[revPBE] NbS2, sheet, +6% biaxial strain in its plane: calculated bandgap energy = 0.00 eV
[HSE06@PBE] NaAlTe2 [I4/mcm], -1% biaxial strain in the (001) plane: calculated bandgap energy = 1.86 eV
[PBE] Pd4GeSi3 [Pm], +2.4% biaxial strain in the (001) plane: calculated bandgap energy = 0.00 eV
[revPBE+D3(BJ)] tetragonal Ga4InN5 [#119]: calculated bandgap energy = 0.99 eV; vs measured: Ga4InN5 (alloy, P63mc): band gap 2.66 eV (film, 45 nm, band-edge photoluminescence peak)
[PBE] ScInSe2Te, sheet: calculated bandgap energy = 0.33 eV
[PBE] trigonal CdPbS2 [#156], pressure: 4.5 GPa: calculated bandgap energy = 1.02 eV
[HSE06@PBE] HfSi3O8 [P3m1]: calculated bandgap energy = 6.17 eV
[HSEsol] AlTaO4 [P-4m2]: calculated bandgap energy = 4.48 eV
[PBE0] SnSi3O8 [C2/m]: calculated bandgap energy = 6.24 eV
[LDA] PbSnS2 [P4mm], on the lattice of CdSnS2: calculated bandgap energy = 0.00 eV; vs measured: unstrained PbSnS2 (Pnma): optical gap 1.05 eV
[GW (G₀W₀@PBEsol)] trigonal AlN2Sc [#156], pressure: 3 GPa: calculated bandgap energy = 4.25 eV
[PBE] cubic O4SiSn [#216], lattice fixed to that of GeSiO4 (remark: doubtful): calculated bandgap energy = 4.27 eV
[r2SCAN+D3(BJ)] orthorhombic AlAsB3N3 [#25]: calculated bandgap energy = 1.12 eV
[PBE0@PBE] monoclinic BiGe2Sb3Te8 [#6], (001)-plane biaxial strain: -1% (remark: doubtful: the step to a band edge, which was taken from another method's bands, may not hold here): calculated bandgap energy = 0.98 eV
[HSE06@PBE] Ge4S2SeTe [Pm], +2% biaxial strain in the (001) plane: calculated bandgap energy = 1.21 eV
[PBE] cubic K2NbO6Sb [#225]: calculated bandgap energy = 1.38 eV
[PBE] α-GeTe: calculated bandgap energy = 0.39 eV; vs measured: optical gap 0.5 eV
[PBE0+D3(BJ)] InGa2AlP4 [R3m]: calculated bandgap energy = 2.45 eV
[HSE06] monoclinic HfS4Ti [#10], under +2.25% shear between [010] and [001]: calculated bandgap energy = 0.78 eV
[PBE0] Ba2LaSbO6 [Fm-3m]: calculated bandgap energy = 6.18 eV
[PBEsol] tetragonal Al2AsSb [#123]: calculated bandgap energy = 0.00 eV
[B3LYP] rutile TiO2 [P42/mnm], +0.75% shear strain between [100] and [001]: calculated bandgap energy = 3.66 eV; vs measured: unstrained TiO2 (rutile, P42/mnm): band gap 3.0 eV
[HSE06] tetragonal Al2BaO6Ti [#123]: calculated bandgap energy = 1.31 eV
[GW (G₀W₀@PBE)] trigonal GaIn2P3 [#156], (0001)-plane biaxial strain: +1.5%: calculated bandgap energy = 1.07 eV